Simulation summary

Ba3PSb (Pmm2)
functional: PET-OMAD-S (machine-learned potential)
volume: 46.2 Å³/atom

wurtzite cadmium selenide
functional: DFT-PBEsol
volume: 28.4 Å³/atom
measured: volume 28.05 Å³/atom (diffraction)

InGa2As3 (Imm2), -0.5% biaxial strain in the (010) plane
functional: HSEsol
theoretical band gap: 0.86 eV

GeSSe (P21/m)
functional: DFT (LDA)
lowest optical phonon at the zone centre (negative if imaginary): 85.36 cm⁻¹

PbGeC2 (P-4m2), uniaxially strained by +1% along [110]
functional: DFT-PBE
energy relative to the unstrained cell: 0.747 meV/atom
uniaxial stress, positive in tension: 1.551 GPa

BP (boron phosphide), isolated sheet
functional: MACE-MPA-0+D3(BJ) (machine-learned potential)
remark: without LO-TO splitting
highest zone-center phonon: 634 cm-1

Pb3HfZr2O9 (Cmmm)
functional: DFT-PBE
volume: 14.6 Å³/atom

LiFeS2 (C2/m)
functional: r2SCAN+rVV10
magnetic moment: 0.00 μB/atom

LaNbSe4 (P-4m2), at 3 GPa
functional: DFT-PBEsol
volume: 24.0 Å³/atom

Mg5ZnO6 (Cmmm), at a pressure of 4 GPa
functional: PBEsol+D3(BJ)
theoretical smallest direct gap: 4.138 eV

hexagonal zinc selenide, biaxial ε∥ = -1%, (0001) plane
functional: HSE06@PBE
theoretical smallest direct gap: 2.174 eV
measured: unstrained ZnSe (wurtzite, P63mc): band gap 2.83 eV

TlReS4 (I41/amd), at a pressure of 1 GPa
functional: DFT-PBE
volume: 29.6 Å³/atom

SnSi7C8 (R3m)
functional: DFT-PBE
lattice constant a: 3.157 Å
lattice constant c: 62.22 Å
density: 3.817 g/cm³
mean distance to the nearest neighbour: 1.904 Å
shortest distance from Si to its first shell of neighbours: 1.849 Å
longest distance from Si to its first shell of neighbours: 1.928 Å

ScMn2AlC (P4/mmm), spins alternating (001) planes
functional: DFT (LDA)
density of states within about 0.4 eV of the Fermi level: 0.750 states/eV per atom
largest spin moment on one atom: 1.252 μB

B1 sodium chloride
functional: revPBE
bulk modulus: 20 GPa
measured: bulk modulus 24 GPa (300 K)

CdSnGe2O7 (C2), -2.4% biaxial strain in the (001) plane, other dimensions held
functional: HSE06@PBE
theoretical smallest direct gap: 4.225 eV

CsCl-type LiPb
functional: DFT-PBEsol
density of states within about 0.2 eV of the Fermi level: 0.342 states/eV per atom
mean Fermi velocity: 13.97 10⁵ m/s

TmMg (Pm-3m)
functional: DFT-PBE
magnetic moment: 0.62 μB/atom

Na2Zn2CS (P4mm)
functional: LAK
hole mass (harmonic mean over directions): 0.902 m_e

Mn3Pd3AsP2 (P-62m)
functional: PET-OMat-S (machine-learned potential)
volume: 14.9 Å³/atom

Ba3SiSe (P3m1)
functional: DFT (r2SCAN)
hole mass (harmonic mean over directions): 0.738 m_e

wurtzite InN (P63mc), -3% biaxial strain in the (10-10) plane
functional: DFT (LDA)
volume: 14.5 Å³/atom
measured: unstrained InN (P63mc): volume 15.39 Å³/atom (diffraction)

BaSrNiO3 (Imm2)
functional: DFT-PBE
remark: doubtful: it includes the strain energy of another functional's geometry
formation energy: -2.01 eV/atom

δ-hafnium nitride, biaxial ε∥ = -1.2%, (001) plane
functional: optB88-vdW
density of states within about 0.2 eV of the Fermi level: 0.293 states/eV per atom
mean Fermi velocity: 11.18 10⁵ m/s
energy relative to the unstrained cell: 7.204 meV/atom
mean in-plane stress, positive in tension: -8.741 GPa

In3Al4P3As4 (R3m), biaxial ε∥ = -1.6%, (0001) plane
functional: DFT-PBEsol
volume: 23.4 Å³/atom

PbSi5Ge6 (Cm)
functional: MACE-MPA-0 (machine-learned potential)
formation energy: 0.10 eV/atom

PbGe2SiO8 (P3m1)
functional: DFT-PBEsol
lowest optical phonon at the zone centre (negative if imaginary): -175.6 cm⁻¹

SiNi6Al (P4/mmm)
functional: DFT-PBE
volume: 11.1 Å³/atom

epsilon-vanadyl phosphate (Cc)
functional: DFT-PBEsol
shortest distance from V to another atom: 1.593 Å

MoTe2 (molybdenum ditelluride), isolated sheet
functional: HSE06@PBE
electron affinity: 3.40 eV

LiAg2Al (Fm-3m)
functional: optB88-vdW
elastic constant C44: 52.91 GPa
Poisson's ratio (Hill average): 0.311
longitudinal speed of sound in a polycrystal: 4.238 km/s
transverse speed of sound in a polycrystal: 2.219 km/s
elastic Debye temperature: 294.3 K

WAl3 (I4/mmm)
functional: WC
theoretical band gap: 0.00 eV